DFT results

## Cd4SSeTe2 (space group R3m)
PET-OMat-S (machine-learned potential) results
softest optical mode frequency at q = 0 (negative if unstable): 24.74 cm⁻¹

## Ag3In (space group C2/m), (100) surface, 5.0 Å film
PBE results
mean NN distance: 2.928 Å
geometric slab thickness excluding atomic radii: 3.069 Å
minimum atomic pair distance r_min: 2.892 Å

## Zr2TiN3 (space group Immm), point defect O_N (site 1 of 2), 16.7% O
LDA results
density of states within about 0.4 eV of the Fermi energy: 0.400 states/eV per atom

## Sc6Y3GaN10 (space group Amm2)
PBEsol results
cell volume per atom: 12.1 Å³ per atom

## ScBiSb2Se2Te4, sheet
PBE results
remark: doubtful
EA: 4.56 eV

## Ge2TeSe, two-dimensional (2D) nanosheet
SCAN results
EA: 3.43 eV

## chalcopyrite MgSiN2, point defect Si_N^0, 32-atom cell, from the pure elements
rSCAN results
remark: doubtful: it includes the strain energy of another functional's geometry
formation enthalpy: 8.29 eV

## Nb3Te4 (0001) surface (space group P63/m), 9.1 Å film
optB88-vdW results
density of states within about 0.2 eV of the Fermi energy: 0.843 states/eV per atom

## KNaH2, slab model of the (110) surface, about 10 Å thick ({100} on the underlying cubic axes)
HSE06@PBE results
calculated band gap Eg: 3.80 eV

## GeSe2 (110) surface (space group I-42d), 8.5 Å film
PBE results
calculated band gap Eg: 1.49 eV
measured: bulk GeSe2 (P21/c): band gap 2.74 eV (at an unstated temperature)

## HfTiO4 (space group Pmma)
PBEsol results
cell parameter a: 3.885 Å
lattice parameter b: 3.872 Å
c: 10.02 Å

## In2TeSe (space group P63mc), point defect Pb_In (next to 1 In and 3 Te), 1 in 16
LDA results
remark: doubtful: the moment doesn't fit the electron count, so bands are partly filled on this k-mesh
total spin moment ms of the cell: 0.553 Bohr magnetons
highest spin magnetic moment among all atomic sites: 0.114 Bohr magnetons

## Si3N4, slab model of the (0001) surface, about 7 Å thick
PBE results
IP: 5.77 eV

## WMoSi4, slab model of the (100) surface, about 8 Å thick ({001} on the underlying tetragonal axes)
PBE results
cell parameter a: 3.224 Å
lattice parameter b: 6.447 Å
mean NN distance: 2.553 Å
geometric thickness (center to center of the outermost atoms): 6.360 Å

## InAlO3 (space group R32), point defect Ge_In, 1 in 8
PET-OMat-S (machine-learned potential) results
energy of substitution: 0.85 eV

## BiSb (space group R3m), (11-20) surface, 13.3 Å film
PBEsol results
calculated band gap Eg: 0.20 eV